First-principles data

Formula & Space group & Case & Theory & Average volume per atom [Å3/atom] & experiment \\
\hline
ordered RbGaSi0.5Ge0.5 & P-6m2 & under biaxial strain of +2% in the (0001) plane & hybrid DFT (HSE06) & 31.0 & - \\
MoPt2 & I4/mmm & - & DFT (r2SCAN) & 15.5 & MoPt2 (Immm): volume 14.77 Å³/atom (diffraction) \\
ZnIn2GeO6 & R-3 & - & PET-OMat-S+D3(BJ) (machine-learned potential) & 11.3 & - \\
CdCu & P-6m2 & - & mBEEF & 16.3 & - \\
ordered NaIn0.5Ga0.5S2 & I-4 & - & PET-OMAD-S (machine-learned potential) & 24.4 & - \\
Sc2CdSi2 & P4/mbm & - & DFT (LDA) & 17.5 & - \\
InAl2As3 & Imm2 & under biaxial strain of -3.6% in the (001) plane & hybrid DFT (HSE06) & 23.6 & - \\
α-V2O5 & - & under biaxial strain of -3% in the (100) plane & r²SCAN+rVV10 & 11.8 & unstrained V2O5 (Pmmn): volume 12.65 Å³/atom (diffraction) \\
W2O2I7Br & P1 & - & BEEF-vdW & 35.3 & - \\
Sc4InAlN6 & C2/m & - & PET-OMat-S (machine-learned potential) & 11.3 & - \\
tetragonal Fe2B & I4/mcm & at 8 GPa & hybrid DFT (HSE06) & 9.1 & Fe2B (I4/mcm) at ambient pressure: volume 9.24 Å³/atom (diffraction) \\
ordered Cs0.5Rb0.5I0.5Br0.5 & Imm2 & - & vdW-DF-cx & 47.3 & - \\